| Formula | Space group | System | expt. | Theory | Remark | Result |
|---|---|---|---|---|---|---|
| bulk Janus 3R-MoSSe | - | two-dimensional structure, 2 layers | MoSSe (P3m1): optical gap = 1.78 eV (film, 1 layer, 0 K, photoluminescence of the neutral exciton) | HSE06 hybrid DFT | - | calculated Eg 1.42 eV |
| ordered W0.5Mo0.5Se0.5Te1.5 | P3m1 | neutral Se on the Te site (site 2 of 3), 24-atom cell | - | rev-vdW-DF2 | - | average nearest-neighbor outward relaxation at the defect site -0.045 Å; maximum atomic displacement in the host lattice 0.045 Å |
| 21R-SiC | - | - | band gap = 2.86 eV (21R, exciton energy gap, at 4.2 or 6 K) | DFT (PBEsol) | - | calculated largest spacing between adjacent energy levels near the Fermi level 1.744 eV; calculated electronic gap between occupied and empty levels 1.744 eV |
| Ga2AlP3 | I-4m2 | (100) surface, 5.8 Å film | - | PET-OMAD-S+D3(BJ) (machine-learned potential) | - | E_surf 1.26 J/m² |
| Ir3LaB2 | P6/mmm | neutral B vacancy defect, 36-atom cell, from the pure elements | - | r²SCAN+rVV10 | - | ΔEf 0.90 eV |
| TiNbN2 | I41/amd | neutral N vacancy, 32-atom cell | - | WC | - | electronic DOS in a window of about ±0.4 eV centered on the Fermi energy 0.467 states/eV per atom |
| MgCaH4 | P21/m | - | - | HSE06+D3(BJ) | - | calculated lowest direct bandgap 4.196 eV |
| ordered ZnSe0.5Te0.5 | P-4m2 | neutral Se on the Te site, 32-atom cell | undoped ZnSe0.5Te0.5 (alloy, F-43m): band gap = 2.12 eV | DFT (PBEsol) | - | calculated largest spacing between adjacent energy levels near the Fermi level 0.892 eV; calculated electronic gap between occupied and empty levels 0.892 eV |
| beta-Sn3N4 | P63/m | - | Sn3N4 (γ, spinel, Fd-3m): shear modulus = 64 GPa (nanoindentation) | DFT (PBE) | doubtful | polycrystalline shear modulus in the Voigt-Reuss-Hill approximation 34.62 GPa; VRH Young's modulus 93.58 GPa; elastic stiffness c11 140.2 GPa; elastic stiffness c12 94.42 GPa; elastic stiffness c13 61.53 GPa; elastic stiffness c33 240.2 GPa |
| wurtzite AlP | - | - | - | PET-OMAD-S+D3(BJ) (machine-learned potential) | - | volume 20.0 Å³ per atom |
| NiMnP | P-62m | - | - | DFT-LDA | - | electronic DOS in a window of about ±0.4 eV centered on the Fermi energy 0.750 states/eV per atom; degree of spin polarisation around EF -35.78 %; largest local magnetic moment (spin contribution) 2.037 μ_B |
| Ga2Al2AsP3 | Pm | - | - | GFN1-xTB (tight binding) | - | energy relative to the composition-weighted average of GaAlAs2 and GaAlP2 in their Pmc21 forms -18.87 meV/atom |
| ordered Sc0.5In0.5N | - | film with its surfaces parallel to the (11-20) planes, about 8 Å thick ({110} on the underlying cubic axes), with As for the outermost N | - | DFT (PBEsol) | - | work function 4.33 eV |
| Au2Sc | I4/mmm | (001) face, 13.2 Å film | - | PET-OMAD-S (machine-learned potential) | - | E_surf 1.56 J/m² |
| LaCa3Si8 | P-4m2 | neutral Ca vacancy defect (site 2 of 2), 24-atom cell | - | r2SCAN meta-GGA | - | average nearest-neighbor outward relaxation at the defect site -0.035 Å; maximum atomic displacement in the host lattice 0.137 Å |
| Ti2CrMo3N6 | P-31m | - | - | MACE-MPA-0 (machine-learned potential) | - | bulk elastic modulus 372 GPa |
| orthorhombic CdP2 | - | neutral P self-interstitial, 24-atom cell, Cd-rich | - | PET-OMat-S (machine-learned potential) | - | ΔEf 1.87 eV |
| Ga4P3N | P-43m | Se substituting for N, 1 in 4 | - | DFT (PBE) | - | substitution energy -1.40 eV |
| SnSiGe2 | P-4m2 | - | - | GFN1-xTB (tight binding) | - | polycrystalline shear modulus in the Voigt-Reuss-Hill approximation 26.91 GPa; VRH Young's modulus 71.84 GPa; energy relative to the composition-weighted average of SiGe and SnGe in their F-43m forms -32.00 meV/atom |
| BaSrNBr | R3m | C substituting for N, 1 in 7 | - | DFT (PBE) | doubtful: it includes the strain energy of another functional's geometry | substitution energy 3.37 eV |
| B2 AuMg | Pm-3m | (110) face, 9.3 Å film | - | PET-MAD-S 1.6 (machine-learned potential) | - | E_surf 0.98 J/m² |
| Pd | Fm-3m | (111) surface, 13.4 Å film | - | DFT (PBE) | - | electronic DOS in a window of about ±0.2 eV centered on the Fermi energy 2.349 states/eV per atom |
| ZrTaC2 | R-3m | - | - | DFT (PBE) | - | electronic DOS in a window of about ±0.4 eV centered on the Fermi energy 0.283 states/eV per atom |
| MnLi2O2F | Cc | (010) face, 8.7 Å film | - | LDA+U | doubtful: it includes the strain energy of another functional's geometry | E_surf 1.70 J/m² |